| crystal | space group | method | volume [Å³ per atom] | experiment |
|---|---|---|---|---|
| greenockite (CdS) | - | PET-OMat-S (machine-learned potential) | 26.2 | volume 25.12 Å³/atom (diffraction) |
| ruthenium silicide RuSi2 | Fm-3m, cubic | r²SCAN | 15.0 | - |
| intermetallic TiTaCoAl | Pmmm, orthorhombic | PW91 | 14.9 | - |
| praseodymium nickel phosphide PrNiP4 | Pbam, orthorhombic | PBE | 19.6 | - |